- InNaSTe in Cc: PET-MAD-S 1.6+D3(BJ) (machine-learned potential) polycrystalline shear modulus in the Voigt-Reuss-Hill approximation 7.03 GPa, Young's modulus E in the Hill approximation 19.30 GPa, Poisson's ratio (Hill) 0.372, polycrystalline P-wave velocity 2.933 km/s, polycrystalline transverse sound velocity 1.323 km/s, ΘD (elastic) 141.8 K
- CeZrPd2Sb2 in C2/m: PBEsol+SOC maximum spin magnetic moment on a single atom 0.577 Bohr magnetons, largest orbital moment magnitude on any atom 0.607 Bohr magnetons
- Ru₃Si₂ in P3̄m1: DFT (PBEsol) lowest zone-centre optic mode frequency (negative when imaginary) 111.2 1/cm, phonon-limited in-plane resistivity ρab at room temperature 22.09 micro-ohm cm, phonon contribution to the c-axis resistivity at room temperature 30.40 micro-ohm cm, electron-phonon coupling strength λ 0.841, electron MFP at room temperature 2.696 nm
- ZnPd₃Ca₂ in R3̄m: DFT (r2SCAN) mean atomic volume 18.6 A^3/atom
- CsCl-type PdLi: WC mean atomic volume 12.8 A^3/atom [experimental value: volume = 13.19 Å³/atom (diffraction)]
- PtSn₃S₄Se₂Te₂ in P1: r2SCAN+D3(BJ) lowest zone-centre optic mode frequency (negative when imaginary) 59.88 1/cm
- tetragonal barium peroxide in I4/mmm, +1.5% uniaxial strain along [110]: r2SCAN+D4 mean atomic volume 16.6 A^3/atom [experimental value: unstrained BaO2 (I4/mmm): volume = 16.33 Å³/atom (diffraction)]
- KCaBN2 in I-4m2: DFT (PBEsol) (remark: doubtful: the cell is unstable against strain in DFT) elastic modulus C11 52.29 GPa, elastic modulus C12 70.18 GPa, elastic modulus C13 35.85 GPa, elastic modulus C33 53.93 GPa, elastic modulus C44 -2.42 GPa
- SnSiGe₂ in P3m1, +4.5% uniaxial strain along [1-100]: PET-OMat-S (machine-learned potential) mean atomic volume 26.5 A^3/atom
- Ga7AlTe8 in P3m1: r2SCAN+D3(BJ) formation energy from the elements -0.42 eV per atom
- MgCa₄Te₃S₂ in Imm2: MS-PBEl (remark: doubtful: the cell and its end members may not have kept one structure) excess enthalpy over a mechanical mixture of Immm Ca₄MgS₅ and Immm Ca₄MgTe₅ 55.63 meV per atom
- LiCsGeF₆ in P312, -3% biaxial strain in the (0001) plane: DFT (r2SCAN) strain energy Es 5.469 meV per atom, mean biaxial stress (tension positive) -1.849 GPa
- Ba2OsBiO6 in R-3, +0.75% uniaxial strain along [1-100]: MACE-MPA-0 (machine-learned potential) (remark: not the ground state) strain energy Es 0.177 meV per atom, σ_uniaxial (tensile > 0) 0.536 GPa
- H₂I₃ in Fdd2: r2SCAN+D3(BJ) electronic density of states near the Fermi level (within about 0.2 eV) 0.495 states/eV per atom
- AlPt₂Y in P6₃/mmc: DFT (PBEsol) (remark: without LO-TO splitting) highest optical phonon frequency at Γ 303 1/cm
- rocksalt boron phosphide: optB88-vdW mean atomic volume 10.4 A^3/atom [experimental value: BP (F-43m): volume = 11.68 Å³/atom (diffraction)]